Within G0W0@r2SCAN, plus r2SCAN's shift by spin-orbit coupling, InKSe2 (C2/c) (on the r2SCAN+rVV10 structure) is found to have a computed minimum vertical gap between the valence and conduction bands of 3.04 eV. In the lab, InKSe2 (C2/c) shows an optical gap of 2.71 eV (at an unstated temperature, from a Tauc plot of absorption, on a film).
Within r2SCAN meta-GGA, yttrium indium oxide (YInO3) (P63cm) is found to have an E_form of -2.86 eV atom⁻¹.
Ba2B6O13H4 (P21) (on the r2SCAN structure) was studied in HSE06 hybrid DFT, where its computed band-gap energy equals 7.23 eV.
MgCu2-type Fe2Zr was studied in optB88-vdW, where its cell length a equals 7.003 Å. In the lab, it shows a = 7.04 Å (MgCu2 type (C15)).
Within DFT (PBE), alpha-niobium dioxide is found to have a G_iso of 82.0 GPa, a Young's modulus (isotropic average) of 218 GPa, an isotropic Poisson's ratio of 0.328, an elastic stiffness c11 of 341 GPa, an elastic stiffness c12 of 121 GPa and an elastic stiffness c13 of 158 GPa. When NbO2 (I41/a) is measured, the shear modulus is 97.7 GPa (tetragonal, 298 K, Hill average from single-crystal constants, ultrasonic pulse), the Poisson's ratio is 0.318 (tetragonal, 298 K, Hill average from single-crystal constants, ultrasonic pulse), the C11 is 433 GPa (295 K, ultrasonic velocities), the C12 is 93 GPa (single crystal, 293 K) and the C13 is 171 GPa (low-temperature phase (distorted rutile), at low temperature).
Na2In2GeS6 (Cc) was studied in LAK, where its E_form equals -0.98 eV atom⁻¹.
Within PBE0, gadolinium iron borate (GdFe3(BO3)4) (R32) is found to have a local spin moment on Gd of 6.91 μB and a local spin moment on Fe of 4.07 μB.
tetragonal Mo5Si3 (I4/mcm) was studied in vdW-DF-cx, where its cell length a equals 9.632 Å and its lattice parameter c equals 4.881 Å. Experimentally, it has a = 9.648, c = 4.91 Å (W5Si3 type).
Within r2SCAN0, K3B6O10Br (R3m) (on the r2SCAN structure) is found to have a computed band-gap energy of 7.69 eV.
cobalt monophosphide (CoP) (Pnma) was studied in OFR2, where its cell length a equals 5.026 Å, its b-axis lattice constant equals 3.252 Å and its lattice parameter c equals 5.499 Å. In experiments on it, a = 5.076, b = 3.281, c = 5.599 Å (diffraction, on the paper's own axes).
SrSn2Se4 (Fdd2) was studied in BLYP (remark: it relaxed far from the starting structure), where its V/N equals 34.8 A^3/atom. Measurements on it find a volume of 28.99 Å³/atom (293 K, diffraction).
Within r2SCAN+D4, potassium magnesium carbonate (K2Mg(CO3)2) (R-3m) is found to have an elastic stiffness c33 of 66.6 GPa, an elastic stiffness c44 of 9.4 GPa and an elastic stiffness c66 of 64.1 GPa.
Cr23C6 (Fm-3m) was studied in BEEF-vdW, where its E_form equals -0.04 eV atom⁻¹. In the lab, Cr23C6 (Fm-3m) shows a formation enthalpy of -327 kJ/mol (298 K).
Ba2V2Te2O11 (P21/m) was studied in RPBE, where its cell length a equals 7.881 Å, its b-axis lattice constant equals 7.920 Å, its lattice parameter c equals 10.026 Å and its angle β between lattice vectors a and c equals 94.34 °.
Within optB88-vdW, Ni2In-type GaPtMn is found to have a V/N of 15.1 A^3/atom. In experiments on GaPtMn (P63/mmc), the volume is 15.08 Å³/atom (diffraction).
AlTi2N MAX phase was studied in revPBE, where its cell length a equals 3.007 Å and its lattice parameter c equals 13.712 Å. In experiments on it, a = 2.989, c = 13.614 Å (powder).